First-principles data

Compound & Symmetry & Case & Theory & Result & observed \\
\hline
Pb2ZrTiO6 & I4mm, tetragonal & F-for-O substitution (site 2 of 3), 16.7% F & DFT (r2SCAN) & a-axis lattice constant 5.766 Å; cell parameter along the c axis 8.603 Å; average bond length at the dopant site (2 nearest neighbors) 2.317 Å; ΔV_atom/V_atom 5.447 % & - \\
Si2N2O & Cmc21, orthorhombic & - & DFT (PBE) & a-axis lattice constant 8.963 Å; lattice parameter b 5.549 Å; cell parameter along the c axis 4.897 Å; density ρ 2.732 g/cm³; average nearest-neighbor distance ⟨d_NN⟩ 1.677 Å; minimum nearest-neighbour distance 1.639 Å & a = 8.891, b = 5.478, c = 4.83 Å (diffraction, on the paper's own axes), density 2.8 g/cm³ (theoretical (fully dense) density) \\
3R-AgAlO2 & - & Mg-for-Al substitution, 1 in 7 & DFT (PBE) & a-axis lattice constant 2.942 Å; cell parameter along the c axis 18.33 Å; average bond length at the dopant site (6 nearest neighbors) 2.069 Å; ΔV_atom/V_atom 1.080 % & - \\
Hf3Si3N8 & R3, rhombohedral & - & DFT (PBEsol) & a-axis lattice constant 9.133 Å; cell parameter along the c axis 6.668 Å & - \\
MnCo3O4 & C2/m, monoclinic & N-for-O substitution (4-fold site), 1 in 12 & DFT (PBEsol) & a-axis lattice constant 5.666 Å; lattice parameter b 8.490 Å; cell parameter along the c axis 2.999 Å; average bond length at the dopant site (4 nearest neighbors) 1.886 Å; ΔV_atom/V_atom -4.942 % & - \\
TiSn2Se6 & C2/m, monoclinic & - & PBE+D3(BJ) & a-axis lattice constant 13.41 Å; lattice parameter b 3.733 Å; cell parameter along the c axis 8.764 Å; density ρ 5.855 g/cm³; average nearest-neighbor distance ⟨d_NN⟩ 2.638 Å; conventional unit cell angle β 101.0 ° & - \\
SnSi2CGe2 & Imm2, orthorhombic & - & DFT (PBE) & a-axis lattice constant 3.840 Å; lattice parameter b 11.32 Å; cell parameter along the c axis 5.426 Å; density ρ 4.675 g/cm³; average nearest-neighbor distance ⟨d_NN⟩ 2.136 Å; minimum nearest-neighbour distance 1.898 Å & - \\
NaHF2 & I4/mcm & - & DFT (PBEsol) & a-axis lattice constant 5.193 Å; cell parameter along the c axis 5.874 Å & - \\